Simulation summary

elpasolite Cs2NaScF6 [Fm-3m] by NEVPT2 -> position of the Cr³⁺ ⁴T_2 absorption band 1.96 eV, Cr³⁺ ⁴T1(F) band energy 2.97 eV
Ba7V4O17 [R-3m] by DFT-HSE06 -> net magnetic moment μ 0.00 μB per atom
orthorhombic Al₂Fe₂Mn [No. 65], (010)-oriented surface by DFT-r2SCAN -> vacuum work function 4.30 eV
monoclinic Th₃SbN₃ [No. 12] by DFT-r2SCAN -> bulk modulus 112 GPa
tetragonal BiSnIn₂ [No. 99], (112)-oriented surface by r2SCAN+rVV10 (remark: perhaps lowered by a distortion) -> surface energy 0.44 J/m^2
orthorhombic AlPoI [No. 62], aluminum-site beryllium (BeAl) by r2SCAN+rVV10 -> width of the acceptor-related luminescence band at room temperature 0.35 eV
Ti2VMo3Os [Pnma] by DFT-r2SCAN -> crystallographic density Dx 9.89 g/cm³, energy above the convex hull of competing phases 14 meV per atom, crystal binding energy relative to isolated atoms 5.90 eV/atom, total density of states (TDOS) at EF 0.69 per eV per atom
orthorhombic InCdNaI₄ [No. 62] by DFT-r2SCAN -> net magnetic moment μ 0.00 μB per atom
tetragonal InY₂Ca₄O₄ [No. 139] by DFT-r2SCAN -> crystallographic density Dx 4.40 g/cm³, energy above the convex hull of competing phases 138 meV per atom, crystal binding energy relative to isolated atoms 5.11 eV/atom, total density of states (TDOS) at EF 0.25 per eV per atom
MnAl2O5 [C2/c], (10-1) surface by DFT-r2SCAN -> E_vac − E_VBM 6.90 eV
monoclinic V₁₉Te₁₆ [No. 6] by r2SCAN+rVV10 -> volume per atom 22.2 A^3/atom
tetragonal V₃As₂O₉ [No. 100] by r2SCAN+U -> energy above the convex hull of competing phases 23 meV per atom
tetragonal RuSn₂Ba₄O₁₀ [No. 139], (001)-oriented surface by DFT-r2SCAN (remark: on (001), O next to Ba, H to O) -> r2SCAN energy of H₂O fragments coadsorbed on neighboring sites -0.83 eV
BiMg2O2(AsO4) [Pnma] by derived from HSE06, and from the study of self-trapping (r2SCAN, with the carrier's self-interaction removed), with any spin-orbit correction -> theoretical self-trapped electron level above the VBM (any SOC correction included in the gap) 3.00 eV
Bi2AsS2 [C2/m] by r2SCAN+rVV10 -> net magnetic moment μ 0.00 μB per atom
orthorhombic ZnTi₃O [No. 63] by DFT-r2SCAN -> bulk modulus 159 GPa
BaThCuZnSi2 [P21/m] by DFT-r2SCAN -> modulus of rigidity 45 GPa, Young's modulus 112 GPa
rhombohedral CuNb₈Hf₁₈C₁₈N₉ [No. 166], spin polarisation off by DFT-r2SCAN -> crystallographic density Dx 11.36 g/cm³, crystal binding energy relative to isolated atoms 7.66 eV/atom, total density of states (TDOS) at EF 0.219 per eV per atom
hexagonal ReNb₁₃TiB₃₀ [No. 187] by DFT-r2SCAN -> volume per atom 9.1 A^3/atom
calcite-type SrCO3 [R-3c] by r2SCAN+U -> modulus of rigidity 22 GPa, Young's modulus 59 GPa; vs experiment: SrCO3 (Pnma): shear modulus = 31 GPa (Brillouin scattering)
orthorhombic Zr₂CaO₄ [No. 63] by DFT-r2SCAN -> net magnetic moment μ 0.00 μB per atom
LaNbO4 [P2/c] by r2SCAN+rVV10 -> modulus of rigidity 59 GPa, Young's modulus 156 GPa
cubic Bi₄Si₃Se₁₂ [No. 220] by r2SCAN+rVV10 -> crystallographic density Dx 5.76 g/cm³, energy above the convex hull of competing phases 180 meV per atom, crystal binding energy relative to isolated atoms 3.29 eV/atom
trigonal Bi₄Pt₃ [No. 164] by r2SCAN+D4 -> formation energy -0.24 eV/atom